Calculations on SrGa4 in I4/mmm with DFT-PBEsol yield a lattice constant a of 4.403 angstrom. In the lab, SrGa4 (I4/mmm) shows a = 4.44, c = 10.75 Å (diffraction).